Computed values

Sc$_4$PdPt$_2$Ga in R-3m, uniaxial [0001] strain of -1.5%
functional: DFT-PBEsol
V/N: 17.5 Å³ per atom

Rb$_2$TlAuH$_6$ in Fm-3m
functional: WC
V/N: 15.1 Å³ per atom

Sr$_2$YTaO$_6$ in P2$_1$/c, pressurized to 8 GPa
functional: PET-OMat-S (machine-learned potential)
V/N: 13.7 Å³ per atom
measured: Sr2YTaO6 (P21/c) at ambient pressure: volume = 14.04 Å³/atom (293 K, diffraction)

Hf$_3$Ta$_4$TiSi$_4$ in Amm2, ε$_{biax}$ = +2% in the (001) plane
functional: DFT-HSE06
V/N: 17.3 Å³ per atom

AuZnAs in F-43m
functional: DFT-r2SCAN
V/N: 19.2 Å³ per atom

BaTi2O5 in Pnma, +0.75% biaxial strain in the (100) plane
functional: DFT-r2SCAN
V/N: 13.9 Å³ per atom
measured: unstrained BaTi2O5 (C2): volume = 12.70 Å³/atom (293 K, diffraction)

Zr$_4$Cu$_4$Si$_3$Ge in Pm
functional: DFT-r2SCAN
V/N: 15.6 Å³ per atom

MgAl2O4 spinel in Fd-3m, -0.75% uniaxial strain along [111]
functional: DFT-HSE06
V/N: 9.4 Å³ per atom
measured: unstrained MgAl2O4 (Fd-3m): volume = 9.42 Å³/atom (diffraction)

CuS in C2/m
functional: DFT (LDA)
remark: doubtful: it relaxed to a cell whose proportions differ from the given one's by over 8%
V/N: 13.4 Å³ per atom
measured: CuS (P63/mmc): volume = 17.01 Å³/atom (diffraction)

Ir$_5$Pt$_3$Ni$_2$ in Cm, Cm ordered phase, 55% dissimilar pairs
functional: PET-OMat-S (machine-learned potential)
V/N: 14.2 Å³ per atom

Ba4Mg3Zn in P4/mmm, -1.2% biaxial strain in the (001) plane
functional: DFT-r2SCAN
V/N: 39.3 Å³ per atom

BaNbS$_3$ in Pm-3m
functional: DFT-r2SCAN
V/N: 23.2 Å³ per atom